Computed values

Task: estimate the HSE06+D3 result for Br3ClH8La4 [Pm, monoclinic].
Answer: calculated electronic band gap 3.19 eV

Task: estimate the DFT-HSE06 result for AgAu2 [I4/mmm, tetragonal].
Answer: calculated electronic band gap 0.00 eV

Task: estimate the DFT-HSE06 result for ZrRu2Si2 [I4/mmm].
Answer: calculated electronic band gap 0.00 eV

Task: estimate the DFT-PBEsol result for MgO2Sn [Ama2, orthorhombic].
Answer: calculated electronic band gap 2.04 eV

Task: estimate the DFT-PBEsol result for the (110) surface of BaScAuTe3 [Cmcm] (4.2 Å film) (remark: doubtful: the cells may differ in a second way, such as a distortion that only some of them made, so their differences needn't come from the stated change).
Answer: calculated electronic band gap 0.53 eV

Task: estimate the DFT-HSE06 result for Ir4NiPdSi4 [C2/m, monoclinic].
Answer: calculated electronic band gap 0.00 eV

Q: What does HISS give for the AsBaHMg(11-20) surface [P3m1, trigonal] (6.8 Å thick film)?
A: The calculated electronic band gap is 2.45 eV.

Task: estimate the DFT-HSE06 result for a thin (11-20)-oriented layer of BrLi (approximately 8 Å thick, with I on the outermost Br sites).
Answer: calculated electronic band gap 5.68 eV

Q: What does DFT-HSE06 give for Cd2P3I [C2/c]?
A: The calculated electronic band gap is 1.80 eV.
Experiment gives it a band gap of 1.74 eV (powder).

Task: estimate the HSE12s result for the CNb2Sb(11-20) surface [R-3m, rhombohedral] (6.5 Å thick film).
Answer: calculated electronic band gap 0.00 eV

Task: estimate the HISS+SOC result for BiBrSr4Te2 [I4/mmm, tetragonal].
Answer: calculated electronic band gap 1.36 eV

Task: estimate the DFT-HSE06 result for the GeSiTiZr(010) surface [Pm, monoclinic] (9.2 Å thick film).
Answer: calculated electronic band gap 0.00 eV